DFT results

Formula  Space group  System  Method  Remark  Result  experiment
tantalum nitride  P6_3/mmc  -  r²SCAN+rVV10  -  density of states within about 0.4 eV of the Fermi level 0.164 states/eV per atom  -
FePd3  P4/mmm  -  rVV10  -  density of states within about 0.4 eV of the Fermi level 1.166 states/eV per atom; largest spin moment on one atom 3.291 μB  FePd3 (Pm-3m): ordered moment = 3 μB (for Fe, a preliminary value, reduced to 0 K, by neutron diffraction, on an ordered as-cast sample)
CoIrGe2  Pmn2_1  -  GGA-PBEsol  -  density of states within about 0.4 eV of the Fermi level 0.764 states/eV per atom; shear modulus (Hill average) 56.48 GPa; Young's modulus (Hill average) 152.5 GPa; highest zone-centre vibration of the computed cell 288.2 cm⁻¹; energy of mixing from CoGe and IrGe in the Pnma structure 15.17 meV/atom; Poisson's ratio (Hill average) 0.350  -
HfZrCo2Cd  C2  -  LAK  -  density of states within about 0.4 eV of the Fermi level 0.821 states/eV per atom  -
Pt2RhAuZn2  I4/mmm  -  r²SCAN+SOC  -  density of states within about 0.4 eV of the Fermi level 0.620 states/eV per atom; energy of mixing from Pt3AuZn2 and Rh3AuZn2 in the P4/mmm structure -1.503 meV/atom  -
YSc5Se3S3  Cm  -  AM05  -  density of states within about 0.4 eV of the Fermi level 0.353 states/eV per atom  -
CuPt4  I4/m  -  LAK  -  density of states within about 0.4 eV of the Fermi level 1.021 states/eV per atom  -
Tl4SiGe3P4  Cm  -  r²SCAN+SOC  -  density of states within about 0.4 eV of the Fermi level 0.039 states/eV per atom  -
ZrMg5  P2/m  -  GGA-PBEsol  -  density of states within about 0.4 eV of the Fermi level 0.667 states/eV per atom; highest zone-centre vibration of the computed cell 273.6 cm⁻¹  -
Ga6N2P3As  P3m1  +3% (0001) biaxial strain  LDA  -  density of states within about 0.4 eV of the Fermi level 0.062 states/eV per atom; energy relative to the unstrained cell 19.18 meV/atom; mean in-plane stress, positive in tension 5.709 GPa  -
VRuCoPt  P-1  -  r²SCAN+rVV10  -  density of states within about 0.4 eV of the Fermi level 0.729 states/eV per atom  -
HfZn  Pm-3m  -  vdW-DF2  -  density of states within about 0.4 eV of the Fermi level 0.455 states/eV per atom  -
Sc4TiVNi6  C2/m  10 GPa  r²SCAN  -  density of states within about 0.4 eV of the Fermi level 0.730 states/eV per atom  -
HfTi4S4Se6  P3m1  [1-100] axis strained uniaxially by -2.4%  rVV10  -  density of states within about 0.4 eV of the Fermi level 0.369 states/eV per atom; energy relative to the unstrained cell 4.158 meV/atom; uniaxial stress, positive in tension -2.547 GPa  -
Fe2Bi2O7  C2/m  -  HSE06  -  density of states within about 0.4 eV of the Fermi level 0.163 states/eV per atom; spin polarisation near the Fermi level -30.39 %; largest spin moment on one atom 3.856 μB  -
W2InGaO8  Imm2  3 GPa  r²SCAN-L  -  density of states within about 0.4 eV of the Fermi level 0.451 states/eV per atom  -
La2AuAg3  Pmm2  -  vdW-DF-cx  -  density of states within about 0.4 eV of the Fermi level 0.754 states/eV per atom  -
Ti3Ta6MoW2  Immm  -  GGA-PBEsol  -  density of states within about 0.4 eV of the Fermi level 1.164 states/eV per atom; shear modulus (Hill average) 75.33 GPa; Young's modulus (Hill average) 200.3 GPa; highest zone-centre vibration of the computed cell 236.9 cm⁻¹; energy of mixing from TiTa2Mo and TiTa2W in the Immm structure 0.364 meV/atom; Poisson's ratio (Hill average) 0.330  -
HfTiTe4  I-4m2  -  HSE06  -  density of states within about 0.4 eV of the Fermi level 0.264 states/eV per atom  -
TaVSn2  I4mm  -  HSE06  doubtful: the run may have ended in a false, metastable or unconverged electronic or spin state  density of states within about 0.4 eV of the Fermi level 0.557 states/eV per atom; highest zone-centre vibration of the computed cell 288.6 cm⁻¹; energy of mixing from VSn and TaSn in the I4/mmm structure 7.596 meV/atom  -
Pt5S3Se5Te2  P3m1  -  BEEF-vdW  -  density of states within about 0.4 eV of the Fermi level 0.234 states/eV per atom  -
Pd4Ag4AlGa  Cmmm  -  LDA (VWN)  -  density of states within about 0.4 eV of the Fermi level 0.274 states/eV per atom  -
Hf2Ru  P4/mmm  -  HISS  -  density of states within about 0.4 eV of the Fermi level 0.510 states/eV per atom  -
iron disilicide  Fmmm  -  PBEsol+SOC  -  density of states within about 0.4 eV of the Fermi level 0.455 states/eV per atom; largest spin moment on one atom 0.999 μB; largest orbital moment on one atom, in size 0.013 μB  -
TaW3Si8  Pmmm  -  HSE06  -  density of states within about 0.4 eV of the Fermi level 0.170 states/eV per atom; shear modulus (Hill average) 189.4 GPa; Young's modulus (Hill average) 445.4 GPa; Poisson's ratio (Hill average) 0.176; longitudinal speed of sound in a polycrystal 7.036 km/s; transverse speed of sound in a polycrystal 4.413 km/s  -
TaNb2W3  P4/mmm  -  LDA (VWN)  -  density of states within about 0.4 eV of the Fermi level 0.719 states/eV per atom  -
MoSnPt2Se8  P2/m  -  rMS-RPBEl  -  density of states within about 0.4 eV of the Fermi level 0.344 states/eV per atom  -
HfMoGa  P4/nmm  -  HSE06  -  density of states within about 0.4 eV of the Fermi level 0.330 states/eV per atom  -
ScTaGa  P4/nmm  -  optB88-vdW  -  density of states within about 0.4 eV of the Fermi level 0.719 states/eV per atom  -
half-Heusler DyPtSb  -  -  r²SCAN  -  density of states within about 0.4 eV of the Fermi level 1.452 states/eV per atom; spin polarisation near the Fermi level -91.32 %; largest spin moment on one atom 4.775 μB  -
Sc8Zr2ZnHg  I4/mmm  -  LDA  -  density of states within about 0.4 eV of the Fermi level 1.305 states/eV per atom  -
Hf2Zr3NbN6  P-62m  -  PBEsol+SOC  -  density of states within about 0.4 eV of the Fermi level 0.326 states/eV per atom  -